First-principles data

formula & symmetry & case & measured & functional & result \\
\hline
BaCO3 & P6322 & - & BaCO3 (Pnma): volume 15.23 Å³/atom (298 K, diffraction) & r²SCAN & volume 17.0 Å³/atom \\
cadmium orthogermanate & I4/mmm & - & Cd2GeO4 (olivine, Pnma): density 6.4 g/cm³ (direct density measurement) & HSE06 & calculated least direct gap 3.09 eV; density 7.51 g/cm³; energy above competing phases 252 meV/atom \\
YCaNaF6 & P3 & - & - & HSE06 & calculated band gap 9.96 eV \\
Sn2NiSr & Cmcm & - & - & r²SCAN & mean absorption of a small sphere in water from 700 to 1350 nm 9.1 μm² per μm³; mean absorption of a small sphere in water from 400 to 700 nm 18.4 μm² per μm³ \\
AlYC & Cmcm & - & - & GGA-PBEsol & density 4.44 g/cm³; states at Fermi level 0.14 per eV per atom \\
Li2B2F4H4 & I-42d & - & - & r²SCAN & density 1.43 g/cm³; cohesive energy 4.12 eV/atom \\
Hf2CP & P6_3/mmc & - & - & r²SCAN & net magnetic moment 0.00 μB/atom \\
GaGeSe & R-3m & start: r²SCAN & - & G₀W₀@r2SCAN & least direct gap by G0W0 from r2SCAN 1.32 eV; excess of the least direct gap over the band gap by G0W0 from r2SCAN 0.00 eV \\
YHSe & P6_3/mmc & - & - & r²SCAN & density 5.59 g/cm³; energy above competing phases 27 meV/atom; cohesive energy 4.63 eV/atom \\
Ac2O2Te & I4/mmm & - & - & r2SCAN+rVV10 & mean electron effective mass 0.45 m_e \\
Al2Th2C3 & Pnnm & - & - & r2SCAN, from the Fermi surface & mean plasma frequency 0.48 eV \\
HgAsO3 & P-31m & - & - & r²SCAN & density 6.84 g/cm³; energy above competing phases -24 meV/atom; cohesive energy 3.43 eV/atom \\
AuMoZr2 & P4/mmm & - & - & linear response in PBEsol & electron-phonon coupling λ 0.56 \\
GaInMg2 & Fm-3m & - & - & r²SCAN & density 4.66 g/cm³; energy above competing phases 65 meV/atom; states at Fermi level 0.26 per eV per atom \\
Zn2Rb2O3 & Pbam & - & - & r²SCAN & volume 18.9 Å³/atom \\
Ga2InAsP2 & Cm & - & - & r2SCAN+rVV10 & mean mass of the heavier carrier 0.37 mₑ \\
yttrium metaborate & Pbcn & - & - & r2SCAN+rVV10 & calculated least direct gap 6.07 eV \\
NaGe2H2(OH) & R-3m & - & - & r2SCAN+rVV10 & density 3.02 g/cm³; energy above competing phases 89 meV/atom; cohesive energy 3.27 eV/atom \\
Zr2PCl2 & R-3m & wavelength: 633, thickness: 10 & - & r2SCAN+rVV10 & least plasma energy over polarisations 0.45 eV; ratio of the second-greatest to the greatest of the three principal plasma energies 1; reflectance at 633 nm 46 %; plasmonic quality −ε1/ε2 at 633 nm 0.00; lightness L* 68; redness a* 5 \\
NbMoO6H & P2_1 & - & - & r²SCAN & electronic permittivity by r2SCAN 4.94 \\
BaPdSb & P-6m2 & - & - & r2SCAN+rVV10 & density 6.82 g/cm³; energy above competing phases -27 meV/atom; cohesive energy 4.18 eV/atom; states at Fermi level 0.55 per eV per atom \\
boron oxide & Fdd2 & - & B2O3 (hexagonal, P3121): formation enthalpy -1273.5 kJ/mol (298 K) & r²SCAN & formation energy -2.50 eV/atom \\
Bi2SnSe4 & C2/m & - & - & r2SCAN+rVV10 & lowest optical vibration 49 cm⁻¹; highest vibration at Γ, with the longitudinal shift 168 cm⁻¹ \\
Mo2P & Pmmn & - & - & r²SCAN & density 8.30 g/cm³; cohesive energy 5.18 eV/atom; states at Fermi level 0.595 per eV per atom \\